First-principles data

Hf2C [P-31m, no. 162] was studied in rSCAN, where its calculated band gap equals 0.00 eV. La2Pd2Sn [Immm, no. 71] was studied in HISS+SOC, where its calculated band gap equals 0.00 eV. Within vdW-DF2, CsGeSbI6 [P312, no. 149] (remark: doubtful: it relaxed to a cell whose proportions differ from the given one's by over 8%) is found to have a calculated band gap of 1.96 eV. SnPb3F4Br4 [Cm, no. 8] (-1.6% uniaxial strain along [010]) was studied in HSE, where its calculated band gap equals 3.33 eV. Within r²SCAN, SrCu2O2 [I41/amd] (-1.6% uniaxial strain along [110]) is found to have a calculated band gap of 2.01 eV. As measured, unstrained SrCu2O2 (I41/amd) has a band gap of 3.3 eV (298 K). Within DFT-LDA, MgScTiCSn [Pmmm, no. 47] (+1.5% uniaxial strain along [010]) is found to have a calculated band gap of 0.00 eV. Within HSE, MgZn5S6 [P3m1, no. 156] is found to have a calculated band gap of 3.51 eV. PNO [Cc, no. 9] (+2% biaxial strain in the (001) plane) was studied in DSH, where its calculated band gap equals 8.55 eV. Pt3Cu [I4/mmm] was studied in HSE, where its calculated band gap equals 0.00 eV. 3R-tantalum disulfide [R3m, no. 160] was studied in optB88-vdW, where its calculated band gap equals 0.00 eV. Within GGA-PBEsol, La4NiIn3 [Pmm2, no. 25] is found to have a calculated band gap of 0.00 eV. Within GLLB-SC, ZnGaAsS [R3m] (+2.25% biaxial strain in the (0001) plane) is found to have a calculated band gap of 1.63 eV. ScIn2N3 [P-3m1, no. 164] (-1.5% biaxial strain in the (0001) plane, other dimensions held) was studied in SOGGA, where its calculated band gap equals 1.33 eV. Within HSE, layered lithium chromium oxide is found to have a calculated band gap of 4.13 eV. Within HSE, LiZnBO3 [P-1, no. 2] is found to have a calculated band gap of 5.67 eV. Within DD-r2SCANH+SOC, rock-salt lead selenide (-1% biaxial strain in the (110) plane) (remark: doubtful: the gap is so narrow that the bands may be crossed or inverted) is found to have a calculated band gap of 0.02 eV. When unstrained PbSe (Fm-3m) is measured, the band gap is 0.26 eV (295 K, optical absorption edge). Within HISS, YAuAgGa [Imm2, no. 44] is found to have a calculated band gap of 0.00 eV. Within r²SCAN, Si3Ge5 [Pmm2, no. 25] is found to have a calculated band gap of 0.60 eV. CaCdBi2S4Br2 [C2/m, no. 12] was studied in vdW-DF-cx, where its calculated band gap equals 1.80 eV. Within revTPSS, Mo2Ag2Cu [I4mm] (+0.8% uniaxial strain along [001]) is found to have a calculated band gap of 0.00 eV. L12 NiAu3 [Pm-3m] was studied in vdW-DF-C09, where its calculated band gap equals 0.00 eV. Within GGA-PBEsol, rhombohedral bismuth ferrite (-0.5% uniaxial strain along [0001]) is found to have a calculated band gap of 0.83 eV. Within evGW0@r2SCAN, Ag2Ga2SeSTe2 [C2, no. 5] (+1% biaxial strain in the (001) plane, other dimensions held) is found to have a calculated band gap of 1.38 eV. Pt2Zn4AlSi [P-6m2, no. 187] was studied in r²SCAN, where its calculated band gap equals 0.00 eV.